Computed values

Compound & Symmetry & System & Method & Result & measured \\
\hline
ordered In$_{0.75}$Ga$_{0.25}$P & I-42m & neutral interstitial In, supercell size: 32 atoms & DFT (LDA) & calculated widest band gap in the vicinity of the Fermi level 0.446 eV; calculated HOMO-LUMO gap 0.000 eV & In0.75Ga0.25P (P63mc): band gap 1.6 eV (nanostructure, 10 K, photoluminescence assigned to band-to-band emission) \\
BiNa$_{2}$O$_{4}$Sb & C2 & N substitutional on O (3-fold site), substitution level 1/16 & r2SCANh & calculated widest band gap in the vicinity of the Fermi level 1.372 eV; calculated HOMO-LUMO gap 1.372 eV; cell spin magnetic moment 1 μ_B; maximum local spin moment 0.287 μ_B & - \\
CrK$_{3}$O$_{8}$ & I-42m & neutral K monovacancy (8-fold site), supercell size: 24 atoms & hybrid DFT (HSE06) & calculated widest band gap in the vicinity of the Fermi level 2.776 eV; calculated HOMO-LUMO gap 0.055 eV; cell spin magnetic moment 1 μ_B; maximum local spin moment 1.508 μ_B & - \\
CsF$_{6}$HPt & C2 & - & HISS & calculated widest band gap in the vicinity of the Fermi level 5.846 eV; calculated HOMO-LUMO gap 5.846 eV & - \\
H$_{2}$O$_{5}$SZn & C2/c & - & SG4 & calculated widest band gap in the vicinity of the Fermi level 4.512 eV; calculated HOMO-LUMO gap 4.512 eV & - \\
ordered Cd$_{0.25}$Zn$_{0.75}$Te & P-4m2 & neutral Cd monovacancy, supercell size: 32 atoms & DFT-PBEsol & calculated widest band gap in the vicinity of the Fermi level 1.086 eV; calculated HOMO-LUMO gap 0.000 eV & - \\
Cd$_{3}$Hg$_{9}$Mg$_{3}$P$_{2}$Te$_{13}$ & Cm & small pair separation & hybrid DFT (HSE06) & calculated widest band gap in the vicinity of the Fermi level 0.541 eV; calculated HOMO-LUMO gap 0.000 eV & - \\
Cu$_{2}$GaInO$_{4}$ & Imm2 & - & hybrid DFT (HSE06) & calculated widest band gap in the vicinity of the Fermi level 1.942 eV; calculated HOMO-LUMO gap 1.942 eV & - \\